Ti4Ru8Sn3Ge (Pm-3m); r2SCAN; density 9.912 g/cm³; mean distance to the nearest neighbour 2.665 Å; lattice constant a 6.209 Å; mean distance from Ge to its 8 nearest neighbours 2.641 Å; mean distance from Sn to its 8 nearest neighbours 2.705 Å
Ga2CrAlO6 (R3); PBEsol; density 5.557 g/cm³; mean distance to the nearest neighbour 1.906 Å; lattice constant a 4.942 Å; lattice constant c 13.33 Å; mean distance from Ga to its 6 nearest neighbours 2.012 Å
Ga4Al4AsPSb6 (Cm); r2SCAN; density 4.639 g/cm³; mean distance to the nearest neighbour 2.564 Å; lattice constant a 29.00 Å; lattice constant b 4.246 Å; lattice constant c 7.352 Å; β of the conventional cell 104.7 °
WPt2 (P6/mmm); r2SCAN; density 20.63 g/cm³; mean distance to the nearest neighbour 2.611 Å; mean distance from W to its 14 nearest neighbours 2.872 Å
Ba3SrPd2Ag6Ga8 (Fmm2); r2SCAN; density 7.029 g/cm³; mean distance to the nearest neighbour 2.790 Å; lattice constant a 9.183 Å; lattice constant b 9.194 Å; lattice constant c 21.46 Å; mean distance from Ba to its 18 nearest neighbours 3.603 Å
Ag6AsPS6 (R3); r2SCAN; density 5.239 g/cm³; mean distance to the nearest neighbour 2.308 Å; lattice constant a 10.59 Å; lattice constant c 9.251 Å; mean distance from As to its 3 nearest neighbours 2.283 Å; mean distance from P to its 3 nearest neighbours 2.145 Å
W2VMoS2Te5Se (P1); r2SCAN+D3(BJ); density 7.740 g/cm³; mean distance to the nearest neighbour 2.515 Å; lattice constant a 6.840 Å; lattice constant b 6.844 Å; lattice constant c 7.843 Å; mean distance from Mo to its 6 nearest neighbours 2.629 Å
SnGe4STe2Se2 (Pm); PBEsol; density 5.834 g/cm³; mean distance to the nearest neighbour 2.680 Å; lattice constant a 7.015 Å; lattice constant b 4.040 Å; lattice constant c 17.32 Å; β of the conventional cell 97.75 °
TiW7O16 (P1); r2SCAN; density 10.92 g/cm³; mean distance to the nearest neighbour 2.015 Å; lattice constant a 6.406 Å; lattice constant b 6.675 Å; lattice constant c 6.689 Å; mean distance from Ti to its 7 nearest neighbours 2.070 Å
Ga8AsP3Sb4 (C2/m); r2SCAN; density 6.178 g/cm³; mean distance to the nearest neighbour 2.650 Å; lattice constant a 12.94 Å; lattice constant b 7.497 Å; lattice constant c 7.981 Å; β of the conventional cell 122.6 °
Cu4ZnCdGe2Te8 (C2); PBEsol; density 6.042 g/cm³; mean distance to the nearest neighbour 2.573 Å; lattice constant a 8.542 Å; lattice constant b 12.04 Å; lattice constant c 8.543 Å; β of the conventional cell 90.02 °
Nb2Ta2VAl (C2/m); r2SCAN; density 10.10 g/cm³; mean distance to the nearest neighbour 2.699 Å; lattice constant a 8.671 Å; lattice constant b 5.303 Å; lattice constant c 5.265 Å; β of the conventional cell 121.8 °
Ti3MoCo2Si2Ge (Pm); r2SCAN; density 6.550 g/cm³; mean distance to the nearest neighbour 2.420 Å; lattice constant a 6.342 Å; lattice constant b 3.446 Å; lattice constant c 6.361 Å; β of the conventional cell 117.5 °
Fe4Cu2AlGa5 (I4/mmm); PBEsol; density 8.219 g/cm³; mean distance to the nearest neighbour 2.485 Å; lattice constant a 4.063 Å; lattice constant c 17.77 Å; mean distance from Al to its 14 nearest neighbours 2.648 Å; mean distance from Ga to its 14 nearest neighbours 2.688 Å
Sn2SiSe2S2 (Cm); HSE06; density 3.811 g/cm³; mean distance to the nearest neighbour 2.305 Å; lattice constant a 10.02 Å; lattice constant b 7.839 Å; lattice constant c 6.209 Å; β of the conventional cell 119.4 °
VHf2Se2S4 (C2/m); r2SCAN+rVV10; density 5.851 g/cm³; mean distance to the nearest neighbour 2.471 Å; lattice constant a 6.214 Å; lattice constant b 10.68 Å; lattice constant c 5.937 Å; β of the conventional cell 90.12 °
GeBiSbTe4 (Cm); rev-vdW-DF2; density 6.675 g/cm³; mean distance to the nearest neighbour 2.997 Å; lattice constant a 28.66 Å; lattice constant b 4.284 Å; lattice constant c 7.433 Å; β of the conventional cell 94.86 °
YBiMo2N6 (C2/c); r2SCAN; density 6.153 g/cm³; mean distance to the nearest neighbour 1.921 Å; lattice constant a 10.74 Å; lattice constant b 9.812 Å; lattice constant c 6.175 Å; β of the conventional cell 107.9 °
AlGaO2 (Imm2); PBEsol; density 4.037 g/cm³; mean distance to the nearest neighbour 1.930 Å; mean distance from Ga to its 4 nearest neighbours 2.055 Å; mean distance from Al to its 4 nearest neighbours 1.892 Å
Al4Ga2PN5 (C2); r2SCAN; density 4.810 g/cm³; mean distance to the nearest neighbour 2.014 Å; lattice constant a 5.270 Å; lattice constant b 9.247 Å; lattice constant c 5.249 Å; β of the conventional cell 109.9 °
W2Au10Zn3Pd (Amm2); r2SCAN; density 16.61 g/cm³; mean distance to the nearest neighbour 2.772 Å; lattice constant a 5.930 Å; lattice constant b 7.646 Å; lattice constant c 11.64 Å; mean distance from Pd to its 12 nearest neighbours 2.871 Å
Ag3Au3Cu (Imm2); r2SCAN; density 13.96 g/cm³; mean distance to the nearest neighbour 2.797 Å; lattice constant a 2.881 Å; lattice constant b 3.967 Å; lattice constant c 20.36 Å; mean distance from Ag to its 12 nearest neighbours 2.874 Å
Ta3W2Al6 (Cmmm); r2SCAN; density 10.21 g/cm³; mean distance to the nearest neighbour 2.631 Å; lattice constant a 4.435 Å; lattice constant b 28.42 Å; lattice constant c 2.768 Å; mean distance from Ta to its 13 nearest neighbours 2.885 Å
KIn2F7 (Cmmm); HSE06; density 4.371 g/cm³; mean distance to the nearest neighbour 2.196 Å; lattice constant a 6.704 Å; lattice constant b 10.94 Å; lattice constant c 4.163 Å; mean distance from In to its 7 nearest neighbours 2.136 Å; vs experiment: KIn2F7 (P21/m): density 4.58 g/cm³ (single crystal, measured density)
BaSrZrTiO6 (F-43m); PBEsol; density 5.777 g/cm³; mean distance to the nearest neighbour 2.154 Å; lattice constant a 8.087 Å; mean distance from Ba to its 12 nearest neighbours 2.860 Å; mean distance from Sr to its 12 nearest neighbours 2.860 Å
Ti2Ru4Ni2AlSi3 (I4mm); r2SCAN; density 7.879 g/cm³; mean distance to the nearest neighbour 2.535 Å; lattice constant a 4.255 Å; lattice constant c 16.96 Å; mean distance from Al to its 14 nearest neighbours 2.751 Å; mean distance from Si to its 14 nearest neighbours 2.712 Å
Hg3AsPCl2 (P1); HSE06+D3; density 6.434 g/cm³; mean distance to the nearest neighbour 2.396 Å; mean distance from As to its 3 nearest neighbours 2.460 Å; mean distance from P to its 3 nearest neighbours 2.396 Å
Mo2Rh4CoNi (Ima2); r2SCAN; density 11.22 g/cm³; mean distance to the nearest neighbour 2.618 Å; lattice constant a 8.563 Å; lattice constant b 5.376 Å; lattice constant c 9.273 Å; mean distance from Co to its 12 nearest neighbours 2.656 Å
Bi5SbTe2S7 (Cm); r2SCAN+D3(BJ); density 6.537 g/cm³; mean distance to the nearest neighbour 2.769 Å; lattice constant a 21.17 Å; lattice constant b 4.077 Å; lattice constant c 9.953 Å; β of the conventional cell 103.2 °
Cu5Pd3Sn3 (Cm); r2SCAN; density 9.955 g/cm³; mean distance to the nearest neighbour 2.703 Å; lattice constant a 8.880 Å; lattice constant b 3.818 Å; lattice constant c 10.05 Å; β of the conventional cell 103.6 °
Ba4S3O (P-43m); PBEsol; density 3.721 g/cm³; mean distance to the nearest neighbour 2.744 Å; lattice constant a 6.658 Å; mean distance from O to its 4 nearest neighbours 2.595 Å; mean distance from S to its 4 nearest neighbours 2.991 Å
Ba2ZnBi2 (Ibam); HSE06; density 6.633 g/cm³; mean distance to the nearest neighbour 3.084 Å; lattice constant a 7.355 Å; lattice constant b 14.45 Å; lattice constant c 7.140 Å; mean distance from Zn to its 4 nearest neighbours 2.863 Å; vs experiment: a = 7.28, b = 14.325, c = 7.089 Å (200 K, diffraction, on the paper's own axes)